{"formula": "AlCdLiS3", "sg": "Cm, #8", "xc": "SevenNet-0 (machine-learned potential)", "shear modulus (Hill average) [GPa]": 19.32, "Young's modulus (Hill average) [GPa]": 49.95, "Poisson's ratio (Hill average)": 0.293, "longitudinal speed of sound in a polycrystal [km/s]": 4.631, "transverse speed of sound in a polycrystal [km/s]": 2.508, "elastic Debye temperature [K]": 298.0}
{"formula": "CaAl3Au4", "sg": "P4/mmm", "xc": "LDA", "remark": "doubtful: it includes the strain energy of another functional's geometry", "formation energy [eV/atom]": -0.47}
{"formula": "NbAu2", "sg": "P6/mmm", "observed": "volume = 16.89 Å³/atom (diffraction)", "xc": "PBEsol+SOC", "volume [Å³/atom]": 16.7}
{"formula": "La2MnO4", "sg": "I4/mmm, #139", "xc": "vdW-DF2", "remark": "not the ground state", "density of states within about 0.2 eV of the Fermi level [states/eV per atom]": 0.411, "spin polarisation near the Fermi level [%]": -75.75, "largest spin moment on one atom [μB]": 3.778}